Simulation summary

| Compound | Symmetry | Case | Functional | Remark | Result | experiment |
|---|---|---|---|---|---|---|
| tetragonal CaPd2Au4 intermetallic | I4/mmm, tetragonal | - | PBEsol | - | elastic constant C33 225.1 GPa; elastic constant C44 32.89 GPa; Poisson's ratio (Hill average) 0.365; longitudinal speed of sound in a polycrystal 3.729 km/s; transverse speed of sound in a polycrystal 1.720 km/s; elastic Debye temperature 220.1 K | - |
| tetragonal calcium ruthenium rhodium arsenide (CaRuRhAs2) | I-4m2, tetragonal | (100) surface, 6.1 Å thin film | LDA | - | work function 4.35 eV | - |
| Pd4Ni | I4/mmm | - | MEAM (force field) | - | elastic constant C44 76.78 GPa; Poisson's ratio (Hill average) 0.368; longitudinal speed of sound in a polycrystal 4.825 km/s; transverse speed of sound in a polycrystal 2.205 km/s; elastic Debye temperature 306.5 K | - |
| orthorhombic Ag5Pd3Al intermetallic | Imm2, orthorhombic | - | MACE-MPA-0 (machine-learned potential) | - | transverse speed of sound in a polycrystal 1.795 km/s; elastic Debye temperature 236.0 K | - |
| trigonal Sr2Ag2PBi | P3m1, trigonal | neutral Ag antisite on the Bi site, 24-atom supercell, referenced to the pure elements | r2SCAN | - | defect formation energy 1.76 eV | - |
| In2Te5(II) | C2/c, monoclinic | - | rVV10 | - | lattice constant a 16.74 Å; lattice constant b 4.429 Å; lattice constant c 41.20 Å; density 5.749 g/cm³; mean distance to the nearest neighbour 2.874 Å; β of the conventional cell 100.2 ° | a = 16.375, b = 4.33, c = 40.73 Å (powder XRD, on the paper's own axes) |
| TiPtS4 | P-3m1 | - | vdW-DF3-opt2 | - | calculated gap between filled and empty levels 0.088 eV | - |
| Ga3AlSeTe5 | Cm | - | HSE06 | - | volume 31.5 Å³ per atom | - |
| Cu2AlGaBr8 | C2 | - | LDA | - | mean electron mass 0.37 electron masses | - |
| 3C-SiC | F-43m | Fe substituting for Si, 1 in 27 | PBEsol | - | substitution energy 3.43 eV | - |
| rhombohedral Y8AsP3Te4 | R-3m, rhombohedral | Lu atom occupying an Y lattice site (next to 1 As, 2 P and 3 Te), substitution level 1/16 | r2SCAN | - | lattice constant a 8.271 Å; lattice constant c 21.15 Å; mean distance from the doped site to its 6 nearest neighbours 2.941 Å; change in volume per atom -0.447 % | - |
| cubic strontium lanthanum gold germanide (SrLaAuGe) | F-43m, cubic | - | r2SCAN | - | lattice constant a 7.584 Å | - |
| rhombohedral Y2Ir3Ga intermetallic | R-3m, rhombohedral | - | HSEsol | - | density of states within about 0.4 eV of the Fermi level 0.460 states/eV per atom | - |
| trigonal ordered Sc0.5In0.5N | P3m1, trigonal | - | HSE06 | - | calculated widest gap near the Fermi level 2.195 eV; calculated gap between filled and empty levels 2.195 eV | - |
| monoclinic La2PdAl2 intermetallic | C2/m, monoclinic | Ni atom occupying an Al lattice site (4-fold site), substitution level 1/12 | r²SCAN+rVV10 | - | density of states within about 0.4 eV of the Fermi level 0.702 states/eV per atom | - |
| rhombohedral yttrium zirconium tantalum nitride (Y3Zr3TaN8) | R-3m, rhombohedral | - | r2SCAN | - | density of states within about 0.4 eV of the Fermi level 0.176 states/eV per atom | - |
| monoclinic ordered Rb4PtAs1.5P0.5 | Cm, monoclinic | - | PBEsol | - | energy of formation -0.33 eV per atom | - |
| ilmenite-type NiTiO3 | - | Ir atom occupying a Ni lattice site, substitution level 1/8 | BEEF-vdW | doubtful: it includes the strain energy of another functional's geometry | substitution energy 2.01 eV | - |
| RuIn3 intermetallic | - | (100) film, thickness ≈ 7 Å, Cd substituted for the outermost In | HSE06 | - | work function 3.70 eV | - |
| tetragonal Ni4AgAl5 intermetallic | P4/mmm, tetragonal | (110) surface, 6.1 Å thin film | BEEF-vdW | - | work function 4.85 eV | - |
| monoclinic rubidium strontium tin selenide (Rb2SrSn2Se4) | C2/m, monoclinic | I atom occupying a Se lattice site (7-fold site), substitution level 1/12 | HSE06 | - | calculated widest gap near the Fermi level 0.822 eV; calculated gap between filled and empty levels 0.822 eV; net spin moment of the cell 1 μB; largest spin moment on one atom 0.266 μB | - |
| monoclinic ordered Cd0.5Hg0.5S0.5Se0.5 | Cm, monoclinic | neutral S vacancy (site 2 of 4), simulation box of 32 atoms | HSE06 | - | calculated widest gap near the Fermi level 1.288 eV; calculated gap between filled and empty levels 1.288 eV | - |
| triclinic ordered Hf0.875Zr0.125N | P-1, triclinic | O atom occupying a N lattice site (site 3 of 4), substitution level 1/16 | r2SCAN | - | substitution energy -0.99 eV | - |
| tetragonal ZrAu2 intermetallic | I4/mmm, tetragonal | (100) surface, 8.9 Å thin film | r²SCAN+SOC | - | density of states within about 0.2 eV of the Fermi level 0.635 states/eV per atom | - |